Calculated properties

PBE predicts that CsKSnCl6 (space group F-43m) (-2.4% uniaxial strain along [001], other dimensions held) has an elastic strain energy of 0.887 meV/atom and a uniaxial stress σ (positive in tension) of -0.375 GPa. r2SCAN predicts that As₃N₅ (space group #44) (+2.4% equibiaxial strain in (100), other strain components zero) has a mean nearest-neighbor separation of 1.818 Å, a shortest As–neighbor distance in the first coordination shell of 1.745 Å and a d_max from As to its first coordination shell of 1.889 Å. optB88-vdW predicts that 1T-Se₂Ti has an average volume per atom of 22.4 Å³ per atom. As measured, Se2Ti (P-3m1) has a volume of 21.60 Å³/atom (diffraction). PET-OMAD-S (machine-learned potential) gives rock-salt TiN (space group Fm-3m) (+0.75% biaxial strain in the (001) plane) an elastic strain energy of 2.148 meV/atom and an average of the two in-plane principal stresses (tension taken as positive) of 4.822 GPa. rev-vdW-DF2 predicts that a sheet of SnAs2Se4 (on the lattice of SnSc2Se4) has a mean nearest-neighbor separation of 2.702 Å, a vertical height h between the lowest and highest atoms of 10.48 Å and a mean As-site bond distance (CN = 6) of 2.742 Å. PBEsol predicts that CPdSi (space group #216) (lattice parameters set to NiSiC values) has a mean nearest-neighbor separation of 2.166 Å and a mean Pd-site bond distance (CN = 8) of 2.166 Å. PBEsol gives Ga2InN3 (space group P-3m1) (remark: doubtful: it includes the strain energy of another functional's geometry) a formation energy per atom of -0.02 eV per atom. r2SCAN+rVV10 predicts that CaNa₂O₄Si (space group #121) has a hole effective mass m_h* harmonically averaged over directions of 3.960 m0. r2SCAN gives NaO₂Tm (space group #141) (biaxially strained by +3% in the (001) plane) a net magnetization of 0.50 μ_B/atom. r2SCAN gives CuAlSe2 (space group R-3m) an electron effective mass m* of 0.35 m0. r2SCAN predicts that NbO₄Ti (space group #119) ([110] axis strained uniaxially by +0.8%) has a lattice parameter a of 3.912 Å, a lattice constant c of 9.734 Å, a ρ of 4.565 g/cc, a mean nearest-neighbor separation of 2.000 Å, a shortest Ti–neighbor distance in the first coordination shell of 2.002 Å and a d_max from Ti to its first coordination shell of 2.029 Å. WC gives ordered Hf₀.₅Zr₀.₅O₂ (space group #7) a calculated lowest direct bandgap of 4.166 eV.